First-principles data

Crystal	Symmetry	Case	Method	Remark	Result	experimental value
cubic CaTiO3	-	under an applied pressure of 6 GPa	DFT (LDA)	-	m_h* (harmonic average over directions) 1.073 mₑ	-
Cu1 In1 O6 Sn2	Pmm2	+2.4% strain applied along the [001] axis	MACE-MPA-0 (machine-learned potential)	-	volume per atom 15 Å³ per atom	-
Co3Zn2O8	P63mc	+0.5% biaxial strain in the (0001) plane	DFT (r2SCAN)	-	strain component in the direction normal to (0001) -0.507 %	-
Cd1 Cl3 Mg2 Sb1	P4/mmm	at the lattice parameters of Mg2CdAsCl3	DFT-PBE	-	K_0 67 GPa	-
Fe1 Ni1 Si2	P2_1	under biaxial strain of -3% in the (001) plane	MACE-MPA-0 (machine-learned potential)	-	volume per atom 10 Å³ per atom	-
F6 Rb2 Si1	Fm-3m	+1% uniaxial deformation along [111], cell otherwise fixed	DFT-PBEsol	-	lowest q = 0 optical phonon frequency ν_opt (minus sign if imaginary) 61.44 cm-1; ⟨ε_∞⟩ 1.938; isotropically averaged refractive index n(λ → ∞) 1.392; double refraction (n_e − n_o) 0.000	unstrained F6 Rb2 Si1 (Fm-3m): refractive index 1.3534 (at 589 nm)
NbMoSe3Te	P3m1	-	PBE+D3(BJ)	-	net magnetization 0.0 μ_B/atom	-
β-tin Si	I41/amd	-2.4% uniaxial strain along [110]	DFT (r2SCAN)	-	volume per atom 15 Å³ per atom	unstrained Si (Fd-3m): volume 20.02 Å³/atom (diffraction)
Hf2 Se1 Te3	P3m1	-	optB88-vdW	-	DOS near E_F (about ±0.2 eV) 0.224 states/eV per atom	-
Ga1 N4 Sc2 Y1	R-3m	-	DFT (LDA)	-	theoretical minimum direct band gap 1.369 eV	-
Li2 O6 Ti1 W1	P4/m	-	revPBE	doubtful	m_h* (harmonic average over directions) 1.792 mₑ	-
Bi2 O2 Se1	I4/mmm	-2.4% strain applied along the [001] axis	MS2	-	lowest q = 0 optical phonon frequency ν_opt (minus sign if imaginary) 51.07 cm-1	-
As5 O9 Rb3	P31m	at the lattice parameters of Cs3As5O9	DFT-PBEsol	-	low-frequency dielectric constant 9	-
Fe3 Li3 Se4	Cm	-	DFT-PBEsol	not the ground state	crystallographic density D_x 4.475 g/cc; mean nearest-neighbour (NN) spacing 2.461 angstrom; cell parameter a 10.00 angstrom; cell length b 9.417 angstrom; cell parameter along the c axis 3.974 angstrom; interaxial angle β in the conventional cell 91.78 degrees	-
SrCaCu2Se4	P4/mmm	-	DFT-PBE	-	formation energy per atom -0.9 eV per atom	-
Ag3 Li3 Sn2	Pmm2	under biaxial strain of -4.5% in the (001) plane	PBEsol+D3(BJ)	-	DOS near E_F (about ±0.2 eV) 0.301 states/eV per atom	-
Ga1 In1 O3	Cm	-	DFT-PBE	-	average In-site bond length (first coordination sphere) 2.132 angstrom	-
Co1 In2 Li4 Zn1	R3m	under biaxial strain of -0.8% in the (10-10) plane	DFT-PBEsol	-	volume per atom 15 Å³ per atom	-
Ge3 Se1 Te2	C2/m	under an applied pressure of 4 GPa	DFT (r2SCAN)	-	volume per atom 24 Å³ per atom	-
Ge1 Si1	Pmma	-	DFT-PBE	without LO-TO splitting	highest phonon wavenumber at q = 0 (without LO–TO splitting) 466 cm-1	Si0.5Ge0.5 (diamond-type random alloy, Fd-3m): highest zone-centre phonon 490 cm⁻¹ (film, 300 K, Raman scattering)
rocksalt InN	Fm-3m	-	optB88-vdW	doubtful	DOS near E_F (about ±0.2 eV) 0.030 states/eV per atom	-
Ge2 Pb1 Si1	P3m1	-2.25% strain applied along the [11-20] axis	DFT-PBEsol	-	theoretical energy band gap 0.0 eV	-
Ga3AlN4	Cm	-	DFT-PBE	-	low-frequency dielectric constant 10	-
O9 Pb3 Sn2 Zr1	Cmmm	-	DFT (LDA)	doubtful	electron effective mass 0.31 mₑ	-